DFT results

Task: estimate the PET-OMat-S (machine-learned potential) result for PtGeSeTe [P4/mmm].
Answer: bulk modulus 84 GPa

Task: estimate the GFN1-xTB (tight binding) result for ordered Ge0.2Si0.8C [R3m].
Answer: bulk modulus 197 GPa

Q: What does DFT (LDA) give for SnS [P63/mmc]?
A: The bulk modulus is 57 GPa.
As measured, SnS (gamma) has a bulk modulus of 86 GPa.

Q: What does DFT-PBEsol give for LiCoOSe [R3m]?
A: The bulk modulus is 53 GPa.

Task: estimate the PET-MAD-S 1.6 (machine-learned potential) result for Sn3C2Ge [I-4m2].
Answer: bulk modulus 79 GPa

Q: What does MACE-MPA-0 (machine-learned potential) give for V [Im-3m]?
A: The bulk modulus is 185 GPa.
In the lab, V (Im-3m) shows a bulk modulus of 157 GPa (bcc, 298 K).

Q: What does MACE-MPA-0+D3(BJ) (machine-learned potential) give for ordered WSe1.25Te0.75 [Cm]?
A: The bulk modulus is 65 GPa.

Q: What does PET-MAD-S 1.6 (machine-learned potential) give for Sn7S2Se5 [C2/m]?
A: The bulk modulus is 51 GPa.

Q: What does DFT-PBEsol give for Hf4C3N [Pm-3m]?
A: The bulk modulus is 266 GPa.

Task: estimate the Stillinger-Weber (force field) result for Zn6S5Te [Cm].
Answer: bulk modulus 89 GPa

Task: estimate the DFT-PBE result for SrAl2Ga2 [P-3m1].
Answer: bulk modulus 42 GPa

Q: What does PET-MAD-S 1.6 (machine-learned potential) give for In3ScAl2N6 [P31m]?
A: The bulk modulus is 163 GPa.

Task: estimate the r2SCAN+D3(BJ) result for ε-Cu3Sn [Pmmn].
Answer: bulk modulus 135 GPa
Experimentally, it has a bulk modulus of 113.8 GPa (ultrasonic pulse-echo).

Q: What does DFT-PBE give for NaCl?
A: The bulk modulus is 24 GPa.
When NaCl (Fm-3m) is measured, the bulk modulus is 25 GPa (cubic, polycrystal, 293 K).

Q: What does SevenNet-l3i5 (machine-learned potential) give for cubic BaTiO3 [Pm-3m]?
A: The bulk modulus is 162 GPa.
Experimentally, it has a bulk modulus of 200 GPa (cubic perovskite).

Q: What does SevenNet-0 (machine-learned potential) give for BaSrZrNbO6 [P4mm]?
A: The bulk modulus is 150 GPa.

Task: estimate the DFT-PBE result for Sr2MgReO6 [Fm-3m].
Answer: bulk modulus 131 GPa

Task: estimate the DFT-PBEsol result for LuPt4P2 [P42/mnm].
Answer: bulk modulus 198 GPa

Task: estimate the PET-OMat-S (machine-learned potential) result for Ga2AlP2As [P3m1].
Answer: bulk modulus 72 GPa

Q: What does PBEsol+D3 give for NaCsGeF6 [F-43m]?
A: The bulk modulus is 36 GPa.

Q: What does PET-MAD-S 1.6 (machine-learned potential) give for ordered Mg0.375Zn0.625Te [Pm]?
A: The bulk modulus is 42 GPa.

Task: estimate the MACE-MPA-0 (machine-learned potential) result for AlBa2NbO6 [P4/mmm].
Answer: bulk modulus 144 GPa

Q: What does MACE-MPA-0 (machine-learned potential) give for Sr2MgOsO6 [Fm-3m]?
A: The bulk modulus is 123 GPa.

Q: What does DFT-PBE give for ScGaN2 [P4/mmm]?
A: The bulk modulus is 189 GPa.